First-principles data

HgPdS2 (P21/c) | r²SCAN+rVV10 | ρ_calc: 7.58 g/cc | energy relative to competing phases: 8 meV/atom | E_coh: 3.18 eV per atom
K2MnBr6 (No. 128) | r²SCAN+rVV10 | enthalpy of formation: -1.4 eV per atom
3R-copper indium oxide | DFT (r2SCAN) | volume per atom: 14 Å^3/atom; vs experiment: volume = 13.60 Å³/atom (diffraction)
AgGaP2S6 (No. 163) | G0W0 from r²SCAN | minimum direct band gap Eg (G0W0 on r2SCAN): 2.29 eV | ΔEg (direct minus fundamental, G0W0 from r²SCAN): 0.17 eV
IrAsP (No. 14) | hybrid DFT (HSE06) | calculated electronic band gap: 1.3 eV
RbBaAlF6 (No. 156) | r²SCAN+rVV10 | magnetic moment per atom: 0.0 μB per atom
praseodymium oxide iodide (No. 129) | DFT-PBE | ρ_calc: 5.32 g/cc | energy relative to competing phases: -180 meV/atom
RuZn6 (No. 225) | DFT (r2SCAN) | G: 55 GPa | Young's modulus: 143 GPa